Calculated properties

## orthorhombic InSbTe3 in Immm
MACE-MPA-0 (machine-learned potential) results
volume per atom: 32 Å³ per atom

## cubic SiGa in F-43m
RPBE results
volume per atom: 24 Å³ per atom

## rhombohedral Sc3InO6 in R3, -2% equibiaxial strain in (0001)
GGA-PBE results
volume per atom: 12 Å³ per atom

## hexagonal MoSSe in P-6m2, -2.25% equibiaxial strain in (0001)
PET-OMat-S+D3(BJ) (machine-learned potential) results
volume per atom: 18 Å³ per atom

## orthorhombic Sc2B2SbP3 in Fmm2
GGA-PBEsol results
volume per atom: 18 Å³ per atom

## LiRuSc2 in Fm-3m
r²SCAN results
volume per atom: 17 Å³ per atom

## Sn2Cd2SSe3 in Pm
rev-vdW-DF2 results
volume per atom: 25 Å³ per atom

## trigonal YbMg2SbBi in P3m1, [0001] axis strained uniaxially by -2.25%
GGA-PBE results
volume per atom: 29 Å³ per atom

## hexagonal V3Hf2Si in P6_3/mmc
GGA-PBE results
volume per atom: 16 Å³ per atom

## cubic Fe2La in Fd-3m, ferromagnetic configuration
GGA-PBEsol results
volume per atom: 16 Å³ per atom

## bcc Mg
EAM (force field) results
volume per atom: 23 Å³ per atom
measured: Mg (P63/mmc): volume 23.24 Å³/atom (diffraction)

## cubic Te in Pm-3m, P = 4.5 GPa
LDA results
volume per atom: 29 Å³ per atom
measured: Te (P3121) at ambient pressure: volume 34.00 Å³/atom (diffraction)

## γ-Sn3N4
r²SCAN results
volume per atom: 13 Å³ per atom

## Zn6Se3TeS2 in P2
GGA-PBEsol results
volume per atom: 20 Å³ per atom

## rhombohedral NiPtSi4 in R-3m, P = 2.5 GPa
GGA-PBEsol results
volume per atom: 14 Å³ per atom

## L10 NiFe in P4/mmm, +0.8% uniaxial strain along [001]
SevenNet-0 (machine-learned potential) results
volume per atom: 11 Å³ per atom
measured: unstrained NiFe (P4/mmm): volume 11.49 Å³/atom (diffraction)